DFT results

Ag2CsKS4Zr [P2, monoclinic]
functional: r2SCAN meta-GGA
a-axis lattice constant: 6.130 Å
unit-cell edge length b: 6.101 Å
c-axis lattice parameter: 7.326 Å
calculated density: 3.948 g/cm3
nearest-neighbor distance averaged over all atoms: 2.698 Å
interaxial angle β in the conventional cell: 111.2 degrees

GaI5K4 [I4, tetragonal]
functional: DFT (PBEsol)
a-axis lattice constant: 10.91 Å
c-axis lattice parameter: 6.925 Å
calculated density: 3.470 g/cm3
nearest-neighbor distance averaged over all atoms: 3.326 Å
mean interatomic distance between potassium and its 6 nearest neighbouring atoms: 3.481 Å

TaTe4 (tantalum tetratelluride) [P4/mcc, tetragonal]
functional: r2SCAN meta-GGA
a-axis lattice constant: 6.618 Å
c-axis lattice parameter: 6.916 Å
calculated density: 7.580 g/cm3
nearest-neighbor distance averaged over all atoms: 2.891 Å
shortest Ta nearest-neighbour distance: 2.891 Å
longest Ta–X distance (X = first-shell neighbor): 2.891 Å
measured: a = 6.51, c = 6.81 Å (powder X-ray diffraction)

GaHfIr2 [I4/mmm, tetragonal], -1.6% biaxial strain parallel to (001)
functional: r2SCAN meta-GGA
a-axis lattice constant: 4.121 Å
c-axis lattice parameter: 7.225 Å
calculated density: 17.12 g/cm3
nearest-neighbor distance averaged over all atoms: 2.740 Å
shortest Hf nearest-neighbour distance: 2.740 Å
longest Hf–X distance (X = first-shell neighbor): 2.914 Å

Ba2CaNbO6 [C2/m]
functional: r2SCAN meta-GGA
a-axis lattice constant: 10.40 Å
unit-cell edge length b: 5.996 Å
c-axis lattice parameter: 6.041 Å
calculated density: 5.443 g/cm3
nearest-neighbor distance averaged over all atoms: 2.170 Å
interaxial angle β in the conventional cell: 125.4 degrees

MgSe3TeZn3 [Amm2, orthorhombic], +3% biaxial strain parallel to (001)
functional: r2SCAN meta-GGA
a-axis lattice constant: 4.261 Å
unit-cell edge length b: 8.532 Å
c-axis lattice parameter: 11.27 Å
calculated density: 4.742 g/cm3
nearest-neighbor distance averaged over all atoms: 2.504 Å
shortest Mg nearest-neighbour distance: 2.586 Å

Nb (niobium) [Fddd, orthorhombic], at 6 GPa
functional: DFT (PBEsol)
a-axis lattice constant: 2.706 Å
unit-cell edge length b: 5.288 Å
c-axis lattice parameter: 9.662 Å
calculated density: 8.928 g/cm3
nearest-neighbor distance averaged over all atoms: 2.706 Å
shortest Nb nearest-neighbour distance: 2.706 Å
measured: Nb (cubic, Im-3m) at ambient pressure: density = 8.57 g/cm³ (298 K)

BiInO4 [Cmcm, orthorhombic]
functional: r2SCAN meta-GGA
a-axis lattice constant: 5.894 Å
unit-cell edge length b: 9.216 Å
c-axis lattice parameter: 6.734 Å
calculated density: 7.042 g/cm3
nearest-neighbor distance averaged over all atoms: 2.022 Å
mean interatomic distance between indium and its 6 nearest neighbouring atoms: 2.171 Å

AsCa2PS6 [R3, rhombohedral], -0.5% biaxial strain parallel to (0001)
functional: HSE06+D3
a-axis lattice constant: 6.534 Å
c-axis lattice parameter: 20.20 Å
calculated density: 2.524 g/cm3
nearest-neighbor distance averaged over all atoms: 2.236 Å
shortest Ca nearest-neighbour distance: 2.821 Å
longest Ca–X distance (X = first-shell neighbor): 2.903 Å

CdHfN2 [R-3m, rhombohedral], +0.8% biaxial strain parallel to (0001)
functional: r2SCAN meta-GGA
a-axis lattice constant: 3.312 Å
c-axis lattice parameter: 16.18 Å
calculated density: 10.34 g/cm3
nearest-neighbor distance averaged over all atoms: 2.285 Å
shortest Cd nearest-neighbour distance: 2.469 Å
longest Cd–X distance (X = first-shell neighbor): 2.469 Å

rock-salt CdS [Fm-3m]
functional: HSE06 hybrid DFT
a-axis lattice constant: 5.453 Å
calculated density: 5.918 g/cm3
nearest-neighbor distance averaged over all atoms: 2.727 Å
shortest S nearest-neighbour distance: 2.727 Å
longest S–X distance (X = first-shell neighbor): 2.727 Å
measured: a = 5.464 Å (powder); CdS (wurtzite, P63mc): density = 4.84 g/cm³

Pt3S2Se2Te2 [Cm, monoclinic]
functional: DFT (PBEsol)
a-axis lattice constant: 19.68 Å
unit-cell edge length b: 3.780 Å
c-axis lattice parameter: 4.979 Å
calculated density: 9.530 g/cm3
nearest-neighbor distance averaged over all atoms: 2.487 Å
interaxial angle β in the conventional cell: 91.36 degrees

Co4Fe3Ge [P4/mmm, tetragonal], at 2 GPa
functional: r2SCAN meta-GGA
a-axis lattice constant: 4.014 Å
c-axis lattice parameter: 5.686 Å
calculated density: 8.627 g/cm3
nearest-neighbor distance averaged over all atoms: 2.452 Å
shortest Fe nearest-neighbour distance: 2.445 Å
longest Fe–X distance (X = first-shell neighbor): 2.474 Å

PbSn2Te3 [Immm, orthorhombic]
functional: r2SCAN meta-GGA
a-axis lattice constant: 4.543 Å
unit-cell edge length b: 6.428 Å
c-axis lattice parameter: 13.64 Å
calculated density: 6.895 g/cm3
nearest-neighbor distance averaged over all atoms: 3.189 Å
mean interatomic distance between tellurium and its 6 nearest neighbouring atoms: 3.215 Å

AuO3Sc [Cmmm, orthorhombic]
functional: r2SCAN meta-GGA
a-axis lattice constant: 8.070 Å
unit-cell edge length b: 10.09 Å
c-axis lattice parameter: 3.159 Å
calculated density: 7.489 g/cm3
nearest-neighbor distance averaged over all atoms: 2.008 Å
mean interatomic distance between scandium and its 4 nearest neighbouring atoms: 2.039 Å

La3AuGa2 [P4/mmm], -2.25% biaxial strain in the (001) plane
functional: r2SCAN meta-GGA
a-axis lattice constant: 3.616 Å
c-axis lattice parameter: 12.11 Å
calculated density: 7.895 g/cm3
nearest-neighbor distance averaged over all atoms: 3.244 Å
shortest Ga nearest-neighbour distance: 3.229 Å
longest Ga–X distance (X = first-shell neighbor): 3.289 Å

Ni2Si2Y [I4/mmm, tetragonal], -1% biaxial strain parallel to (110)
functional: r2SCAN meta-GGA
a-axis lattice constant: 3.947 Å
c-axis lattice parameter: 9.396 Å
calculated density: 5.955 g/cm3
nearest-neighbor distance averaged over all atoms: 2.428 Å
shortest Ni nearest-neighbour distance: 2.281 Å
longest Ni–X distance (X = first-shell neighbor): 2.281 Å
measured: unstrained Ni2Si2Y (I4/mmm): a = 3.963, c = 9.544 Å (powder X-ray diffraction)

GeSe4Sr2 [Ama2, orthorhombic], -2.25% biaxial strain parallel to (001)
functional: r2SCAN meta-GGA
a-axis lattice constant: 10.13 Å
unit-cell edge length b: 10.42 Å
c-axis lattice parameter: 7.581 Å
calculated density: 4.679 g/cm3
nearest-neighbor distance averaged over all atoms: 2.552 Å
shortest Se nearest-neighbour distance: 2.358 Å
measured: GeSe4Sr2 (Ama2): a = 10.284, b = 10.543, c = 7.411 Å (X-ray diffraction, on the paper's own axes); unstrained GeSe4Sr2 (orthorhombic, Ama2): density = 4.66 g/cm³ (calculated from lattice parameters)

AgAu3 [Cmmm, orthorhombic]
functional: r2SCAN meta-GGA
a-axis lattice constant: 5.813 Å
unit-cell edge length b: 8.268 Å
c-axis lattice parameter: 2.906 Å
calculated density: 16.62 g/cm3
nearest-neighbor distance averaged over all atoms: 2.906 Å
mean interatomic distance between gold and its 12 nearest neighbouring atoms: 2.912 Å

Co2NbSi2Ta [P-4m2, tetragonal]
functional: HSE06 hybrid DFT
a-axis lattice constant: 3.938 Å
c-axis lattice parameter: 5.570 Å
calculated density: 8.608 g/cm3
nearest-neighbor distance averaged over all atoms: 2.411 Å
mean interatomic distance between silicon and its 4 nearest neighbouring atoms: 2.412 Å

BiNa2Te4Y [P2/m, monoclinic], -2% biaxial strain parallel to (100)
functional: r2SCAN meta-GGA
a-axis lattice constant: 7.831 Å
unit-cell edge length b: 4.366 Å
c-axis lattice parameter: 7.791 Å
calculated density: 5.601 g/cm3
nearest-neighbor distance averaged over all atoms: 3.128 Å
shortest Na nearest-neighbour distance: 3.191 Å

Ag2Ca3Mg [P4/mmm, tetragonal]
functional: r2SCAN meta-GGA
a-axis lattice constant: 3.671 Å
c-axis lattice parameter: 12.08 Å
calculated density: 3.676 g/cm3
nearest-neighbor distance averaged over all atoms: 3.230 Å

C2NZr6 [P-31m, trigonal]
functional: r2SCAN meta-GGA
a-axis lattice constant: 5.734 Å
c-axis lattice parameter: 5.387 Å
calculated density: 6.337 g/cm3
nearest-neighbor distance averaged over all atoms: 2.289 Å

CaZrO3 [Cmcm]
functional: HSE06 hybrid DFT
a-axis lattice constant: 3.170 Å
unit-cell edge length b: 10.41 Å
c-axis lattice parameter: 7.646 Å
calculated density: 4.721 g/cm3
nearest-neighbor distance averaged over all atoms: 2.138 Å
mean interatomic distance between zirconium and its 6 nearest neighbouring atoms: 2.104 Å
measured: CaZrO3 (perovskite type, Pnma): density = 4.621 g/cm³ (X-ray cell volume)

ZrSiTe (zirconium silicon telluride) [P4/nmm, tetragonal]
functional: r2SCAN+D3(BJ)
a-axis lattice constant: 3.672 Å
c-axis lattice parameter: 9.891 Å
calculated density: 6.148 g/cm3
nearest-neighbor distance averaged over all atoms: 2.776 Å
mean interatomic distance between zirconium and its 8 nearest neighbouring atoms: 2.866 Å
measured: a = 3.69, c = 9.496 Å (tetragonal, single crystal), density = 6.309 g/cm³ (tetragonal, X-ray density from lattice parameters)

Pb3Sn3SeS5 [Cm], -0.75% biaxial strain in the (100) plane
functional: HSE06 hybrid DFT
a-axis lattice constant: 7.099 Å
unit-cell edge length b: 12.14 Å
c-axis lattice parameter: 7.924 Å
calculated density: 6.196 g/cm3
nearest-neighbor distance averaged over all atoms: 2.760 Å
shortest Pb nearest-neighbour distance: 2.784 Å

CsF2I [P63/mmc, hexagonal]
functional: HSE06 hybrid DFT
a-axis lattice constant: 4.963 Å
calculated density: 3.606 g/cm3
nearest-neighbor distance averaged over all atoms: 2.338 Å

Au2Nb [P6/mmm, hexagonal]
functional: r2SCAN meta-GGA
a-axis lattice constant: 4.662 Å
c-axis lattice parameter: 2.743 Å
calculated density: 15.66 g/cm3
nearest-neighbor distance averaged over all atoms: 2.709 Å
shortest Nb nearest-neighbour distance: 2.743 Å
longest Nb–X distance (X = first-shell neighbor): 3.021 Å
measured: a = 4.61, c = 2.72 Å (diffraction)

AlHfTi6 [P-6m2, hexagonal]
functional: r2SCAN meta-GGA
a-axis lattice constant: 5.910 Å
c-axis lattice parameter: 4.684 Å
calculated density: 5.776 g/cm3
nearest-neighbor distance averaged over all atoms: 2.893 Å

CrB-type niobium monoboride, +1.6% biaxial strain parallel to (001)
functional: r2SCAN meta-GGA
a-axis lattice constant: 3.351 Å
unit-cell edge length b: 8.884 Å
c-axis lattice parameter: 3.141 Å
calculated density: 7.366 g/cm3
nearest-neighbor distance averaged over all atoms: 2.147 Å
shortest B nearest-neighbour distance: 1.868 Å
measured: NbB (Cmcm): a = 3.297, b = 8.722, c = 3.165 Å (on the paper's own axes); unstrained NbB (Cmcm): density = 7.561 g/cm³ (X-ray density)

In4PNSb2 [Amm2]
functional: r2SCAN meta-GGA
a-axis lattice constant: 4.180 Å
unit-cell edge length b: 8.479 Å
c-axis lattice parameter: 12.21 Å
calculated density: 5.739 g/cm3
nearest-neighbor distance averaged over all atoms: 2.452 Å

Br4OTlW [C2/m, monoclinic], +0.8% biaxial strain parallel to (100)
functional: r2SCAN+rVV10
a-axis lattice constant: 12.92 Å
unit-cell edge length b: 3.812 Å
c-axis lattice parameter: 7.837 Å
calculated density: 6.571 g/cm3
nearest-neighbor distance averaged over all atoms: 2.455 Å
shortest Tl nearest-neighbour distance: 3.310 Å